First-principles data

tetragonal Cs2AlH5 (P4/mmm) by DFT-LDA -> volume per atom 18 A^3/atom
trigonal Mo3MnGa2C2 (P3m1) by r2SCAN meta-GGA -> volume per atom 13 A^3/atom
orthorhombic Y6Zn5Al (Cmmm) by PET-OMAD-S (machine-learned potential) -> volume per atom 22 A^3/atom
trigonal Co2Si3 (P-3m1) by SevenNet-l3i5 (machine-learned potential) -> volume per atom 12 A^3/atom
orthorhombic TiNi2 (Fmmm) by PET-OMat-S (machine-learned potential) -> volume per atom 12 A^3/atom
η-Ti3N2 (R-3m) by PET-MAD-S 1.6 (machine-learned potential) -> volume per atom 11 A^3/atom
tetragonal AgCu9 (P4/mmm) by MEAM (force field) -> volume per atom 12 A^3/atom
orthorhombic La2Sb (Pnma) by DFT (PBEsol) (remark: doubtful: it relaxed to a cell whose proportions differ from the given one's by over 8%) -> volume per atom 30 A^3/atom; vs observed: La2Sb (I4/mmm): volume = 32.32 Å³/atom (diffraction)
monoclinic W2Co2NiRh (C2) by SevenNet-l3i5 (machine-learned potential) -> volume per atom 13 A^3/atom
rhombohedral Ca4Ag3Bi (R-3m) by SOGGA -> volume per atom 25 A^3/atom
orthorhombic ordered In0.75Ga0.25P0.75Sb0.25 (Amm2) by r2SCAN meta-GGA -> volume per atom 26 A^3/atom
orthorhombic Hf4Ni4Bi3Sb (Fmm2) by r²SCAN+D3(BJ) -> volume per atom 21 A^3/atom
BaSrAs4F16 (C2/m) by SevenNet-l3i5+D3(BJ) (machine-learned potential) -> volume per atom 15 A^3/atom
orthorhombic ordered PbS0.2Te0.4Se0.4 (Imm2) by r2SCAN meta-GGA -> volume per atom 31 A^3/atom
Sc4CoSb (C2/c) by PET-OMat-S+D3(BJ) (machine-learned potential) -> volume per atom 21 A^3/atom
tetragonal aluminium antimonide (P4_2/mnm) by DFT (PBEsol) -> volume per atom 31 A^3/atom; vs observed: AlSb (F-43m): volume = 28.86 Å³/atom (diffraction)
Ta2Nb5 (R-3m) by MACE-MPA-0 (machine-learned potential) -> volume per atom 18 A^3/atom
tetragonal Fe8Co2Pd4CuNi (I4/mmm) by EAM (force field) -> volume per atom 13 A^3/atom
trigonal Na2TeF6 (P312) by WC -> volume per atom 16 A^3/atom
monoclinic In4Al2P2SbAs3 (Pm) by r2SCAN meta-GGA -> volume per atom 27 A^3/atom
monoclinic Sc4TiO4Se4 (C2/m) by r2SCAN meta-GGA -> volume per atom 17 A^3/atom
SrSnS2 (Cm) by r2SCAN meta-GGA -> volume per atom 27 A^3/atom
rhombohedral Ni2Se3 (R-3) by DFT (PBEsol) -> volume per atom 17 A^3/atom
Hf2TiCu4Si4 (Immm) by r2SCAN meta-GGA -> volume per atom 14 A^3/atom